{"formula": "trigonal Nb2Re2S5Te3", "sg": "P3m1", "case": "ε_biax = +2% in the (0001) plane", "xc": "rev-vdW-DF2", "electronic density of states near the Fermi level (within about 0.4 eV) [states/eV per atom]": 0.776, "elastic strain energy [meV atom⁻¹]": 5.879, "direction-averaged in-plane stress σip (positive for tension) [GPa]": 2.362}
{"formula": "tetragonal Rb2MoOCl5", "sg": "I4mm", "xc": "HSE06 hybrid DFT", "maximum local spin moment [μB]": 0.896}
{"formula": "orthorhombic Nb11W", "sg": "Cmmm", "xc": "r2SCAN meta-GGA", "elastic Debye temperature θD [K]": 227.1}
{"formula": "orthorhombic V2Pt3", "sg": "Immm", "case": "ε_biax = +1.5% in the (100) plane", "xc": "r2SCAN meta-GGA", "a [Å]": 2.690, "b [Å]": 3.883, "c-axis length [Å]": 14.03, "ρ [g/cc]": 15.57, "⟨dNN⟩ [Å]": 2.678, "minimum first-shell coordination distance d_min of Pt [Å]": 2.675}
{"formula": "triclinic Pd10SeS7", "sg": "P1", "xc": "HSEsol", "electronic density of states near the Fermi level (within about 0.4 eV) [states/eV per atom]": 0.318}
{"formula": "SrB2PbO6", "sg": "R-3", "xc": "DFT (PBEsol)", "electron effective mass m* [m_0]": 0.81}
{"formula": "V3MoN2", "sg": "P3m1", "xc": "MS1", "formation energy [eV per atom]": -0.68}
{"formula": "orthorhombic Cd9Li", "sg": "Pmmm", "xc": "PET-MAD-S 1.6 (machine-learned potential)", "Hill shear modulus [GPa]": 6.11, "Hill Young's modulus EH [GPa]": 17.62, "VRH Poisson's ratio": 0.442, "longitudinal sound velocity vl (polycrystalline) [km s⁻¹]": 2.679, "isotropic aggregate VS [km s⁻¹]": 0.867, "elastic Debye temperature θD [K]": 106.8}
{"formula": "orthorhombic Mg2Hf2SbAs", "sg": "Cmcm", "case": "ε_biax = -1% in the (001) plane", "xc": "r2SCAN meta-GGA", "electronic density of states near the Fermi level (within about 0.4 eV) [states/eV per atom]": 0.407, "elastic strain energy [meV atom⁻¹]": 2.811, "direction-averaged in-plane stress σip (positive for tension) [GPa]": -2.145}
{"formula": "cubic TiCu5", "sg": "F-43m", "case": "[110] axis strained uniaxially by +1%", "xc": "HSE06 hybrid DFT", "atomic volume [Å³ per atom]": 12.9}
{"formula": "Ta2Nb3Au", "sg": "Cmmm", "xc": "r2SCAN meta-GGA", "elastic Debye temperature θD [K]": 278.6}
{"formula": "tetragonal ZrNi8", "sg": "I4/mmm", "case": "moments aligned ferromagnetically", "xc": "DFT-LDA", "magnetic moment [μ_B/atom]": 0.17}
{"formula": "Mn4HgS4Te", "sg": "Cm", "case": "on the lattice of Cd4HgS4Te", "xc": "DFT (PBEsol)", "magnetic moment [μ_B/atom]": 2.00}
{"formula": "rhombohedral Au3TeSe3Br", "sg": "R3m", "xc": "PET-OMat-S (machine-learned potential)", "formation energy [eV per atom]": -0.03}
{"formula": "rhombohedral SrPbCl6", "sg": "R-3", "xc": "r2SCAN meta-GGA", "atomic volume [Å³ per atom]": 31.1}
{"formula": "cubic Ba2RuHgO6", "sg": "Fm-3m", "xc": "MACE-MPA-0 (machine-learned potential)", "lowest zone-centre optic mode frequency (negative when imaginary) [cm-1]": -144.7}
{"formula": "tetragonal HgZn3Te4", "sg": "I-42m", "xc": "DFT (PBEsol)", "lowest zone-centre optic mode frequency (negative when imaginary) [cm-1]": 37.27}
{"formula": "rhombohedral V2Ru3Ir3", "sg": "R-3m", "case": "+3.6% shear deformation between [0001] and [11-20]", "xc": "HSE12s", "remark": "doubtful: the k-mesh, or the interpolation on it, may be too coarse", "electronic density of states near the Fermi level (within about 0.2 eV) [states/eV per atom]": 0.648}
{"formula": "Co", "sg": "R-3m", "xc": "r2SCAN meta-GGA", "longitudinal sound velocity vl (polycrystalline) [km s⁻¹]": 6.090, "isotropic aggregate VS [km s⁻¹]": 3.145, "elastic Debye temperature θD [K]": 476.0, "measured": "Co (P63/mmc): longitudinal speed of sound 5.73 km/s (polycrystal), transverse speed of sound 3000 m/s, Debye temperature 445 K (compiled low-temperature limit)"}
{"formula": "tetragonal SrNiPb3", "sg": "I4mm", "xc": "PET-OMat-S (machine-learned potential)", "elastic tensor component C44 [GPa]": 5.96, "VRH Poisson's ratio": 0.383, "longitudinal sound velocity vl (polycrystalline) [km s⁻¹]": 2.582, "isotropic aggregate VS [km s⁻¹]": 1.123, "elastic Debye temperature θD [K]": 124.2}
{"formula": "chalcopyrite-type CuPN2", "case": "+1.6% equibiaxial strain in (100), other strain components zero", "xc": "HSE06 hybrid DFT", "remark": "doubtful", "hole effective mass (harmonic mean over directions) [m_0]": 1.600}
{"formula": "NbRe2S3Se3", "sg": "P3m1", "xc": "DFT-LDA", "remark": "doubtful: it includes the strain energy of another functional's geometry", "formation energy [eV per atom]": -0.55}
{"formula": "rhombohedral LuMoN2", "sg": "R-3m", "xc": "PET-OMAD-S (machine-learned potential)", "atomic volume [Å³ per atom]": 10.9}
{"formula": "InGa3N4", "sg": "R3m", "case": "+4.5% shear strain between [0001] and [1-100]", "xc": "GFN1-xTB (tight binding)", "elastic strain energy [meV atom⁻¹]": 3.619, "shear stress τ [GPa]": 1.863}
{"formula": "trigonal NbTiMoSe6", "sg": "P3m1", "xc": "rVV10", "remark": "doubtful", "maximum local spin moment [μB]": 0.135}
{"formula": "orthorhombic PbSn2ZnTe4", "sg": "Pmm2", "xc": "SevenNet-0 (machine-learned potential)", "atomic volume [Å³ per atom]": 31.7}
{"formula": "trigonal Mg3Hg3Se5Te", "sg": "P3m1", "xc": "r2SCAN meta-GGA", "atomic volume [Å³ per atom]": 28.9}
{"formula": "tetragonal ScFe2Ga4", "sg": "I4/mmm", "case": "pressurized to 4 GPa", "xc": "r2SCAN meta-GGA", "magnetic moment [μ_B/atom]": 0.64}
{"formula": "orthorhombic MoNb6Au", "sg": "Amm2", "xc": "PET-MAD-S 1.6 (machine-learned potential)", "bulk modulus [GPa]": 146}
{"formula": "hexagonal CaAl2P2", "sg": "P63/mmc", "xc": "r2SCAN meta-GGA", "elastic Debye temperature θD [K]": 550.7}
{"formula": "monoclinic CCl3F3Si", "sg": "C2/m", "xc": "SevenNet-l3i5+D3(BJ) (machine-learned potential)", "lowest zone-centre optic mode frequency (negative when imaginary) [cm-1]": 25.60}
{"formula": "tetragonal Ti4TaAl5", "sg": "P4/mmm", "xc": "DFT-LDA", "R at 589 nm [%]": 51.74, "real part of the complex refractive index at 589 nm": 3.092, "absorption index k at 589 nm": 2.981, "real part of the complex refractive index at 193 nm": 1.785, "absorption index k at 193 nm": 2.870}